SnFeMn2 in Ama2 by GGA-PBE → ΔEf 0.1 eV per atom
Ti2CTeSe in Cmcm by optB88-vdW → ΔEf -0.7 eV per atom
Cd5HgS5Se in P31m by DFT-LDA → ΔEf -0.7 eV per atom
PbGeSe2 in Pmc2_1 by DFT-LDA → ΔEf -0.3 eV per atom
ordered Ga0.5Al0.5Te in P3m1, ultrathin sheet, 1 layer by r2SCAN+D3(BJ) → ΔEf -0.4 eV per atom
2H-BaCoO3 in P63/mmc by LAK (remark: doubtful: it includes the strain energy of another functional's geometry) → ΔEf -2.1 eV per atom
chalcopyrite ZnGeAs2 by MACE-MPA-0 (machine-learned potential) → ΔEf -0.2 eV per atom [expt.: formation enthalpy = -73.2 kJ/mol]
ordered Ga1.5Al0.5O3 in Cm by GGA-PBE (remark: doubtful: it includes the strain energy of another functional's geometry) → ΔEf -2.2 eV per atom
ordered Hf0.8Ti0.2Se2 in C2/m by PBE+D3(BJ) → ΔEf -1.3 eV per atom
Bi2Sb4Te9 in Cm by PBE+D3(BJ) → ΔEf -0.2 eV per atom
Nb5SbO6 in I4/mmm by MACE-MPA-0 (machine-learned potential) → ΔEf -1.8 eV per atom
In3N2As in Imm2 by GGA-PBEsol → ΔEf 0.0 eV per atom
ordered Mg0.25Cd0.75 in Pm-3m by SevenNet-0 (machine-learned potential) → ΔEf -0.1 eV per atom [expt.: Cd3Mg (P63/mmc): formation enthalpy = -20.8 kJ/mol (298 K)]
HfPt3Se4Te4 in P3m1, sheet, 1 layer by PET-MAD-S 1.6 (machine-learned potential) (remark: doubtful: it includes the strain energy of another functional's geometry) → ΔEf -0.5 eV per atom
GaIn2AsP2 in Cc by WC (remark: doubtful: it includes the strain energy of another functional's geometry) → ΔEf -0.3 eV per atom
Ge2CO2 in I-4m2 by PBE+D3(BJ) → ΔEf -0.7 eV per atom
W3SeS5, ultrathin sheet by SCAN → ΔEf -0.8 eV per atom
Mg3Zn3SSe5 in Cm by r2SCAN meta-GGA (remark: doubtful: it includes the strain energy of another functional's geometry) → ΔEf -1.1 eV per atom
GeSi2N4 in Pm by MACE-MPA-0+D3(BJ) (machine-learned potential) → ΔEf -0.9 eV per atom
AlGaScN3 in P3m1 by rSCAN → ΔEf -1.4 eV per atom
AlIn2PSb2 in P3m1 by PET-MAD-S 1.6 (machine-learned potential) → ΔEf -0.2 eV per atom
MoHfN2 in P-6m2 by GGA-PBEsol → ΔEf -1.0 eV per atom
CsCl-type CsH by GGA-PBEsol (remark: doubtful: it includes the strain energy of another functional's geometry) → ΔEf -0.2 eV per atom [expt.: CsH (Fm-3m): formation enthalpy = -54.19 kJ/mol (powder, 298.15 K, National Bureau of Standards evaluation of thermochemical measurements)]
ZnCd2MgTe4 in I-4 by SCAN → ΔEf -0.6 eV per atom